Simulation summary

When Sc2Cu2Sn in Cmmm is calculated with HSE, the calculated energy gap is 0.00 eV.

We ran r²SCAN+rVV10 on W substituting for Ge in chalcopyrite ZnGeP2 in I-42d (1 in 10) and found that its substitutional energy is 1.98 eV.

In experiments on FeBO3 (R-3c), the ordered moment is 4.7 μB (for Fe, at 77 K). When calcite-type ferric borate in R-3c is calculated with N12, the largest single-site spin moment (m_max) is 3.635 Bohr magnetons.

When Si at the Bi position (SiBi) (next to 3 S and 3 Te) in Bi3Sb3S4Te5 in P1 (1 out of 6) is calculated with BEEF-vdW (remark: doubtful: it includes the strain energy of another functional's geometry), the substitutional energy is 0.28 eV.

When Mn3Ni in P63/mmc is calculated with vdW-DF2, the density of states within about 0.2 eV of the Fermi energy is 0.719 states/eV per atom.

We ran HSE on a sheet of WMoSeTe3 in Pmn21 (1 layer) and found that its calculated Eg^dir is 1.551 eV.

As measured, Ge (P43212) has a = 5.93, c = 6.98 Å (st12). When ST12 germanium is calculated with GGA-PBEsol, the lattice parameter a is 5.925 Å.

We ran PBEsol+D3(BJ) on Ba4SrAu2O8 in I4/mmm and found that its harmonic average of the effective mass of holes over crystal directions is 1.629 m_0.

When a (001) film of AuIn (about 13 Å thick, with Sn for the outermost In) is calculated with HISS+SOC, the E_vac − EF is 4.62 eV.

When Pt substituting for Rh in Ba2RuRhGe2 in P-4m2 (1 in 4) is calculated with GGA-PBEsol (remark: doubtful), the c is 8.399 Å.

We ran GGA-PBEsol on the BaMg2Ga6 (100) surface in Immm (4.3 Å thick) and found that its density of states within about 0.2 eV of the Fermi energy is 0.344 states/eV per atom.

In experiments on Sr2VO4 (I4/mmm), the band gap is 0.2 eV (film, optical conductivity). We ran HSE12s on the alpha-Sr2VO4 (100) surface in I4/mmm (7.6 Å thick) (remark: doubtful) and found that its calculated energy gap is 1.13 eV.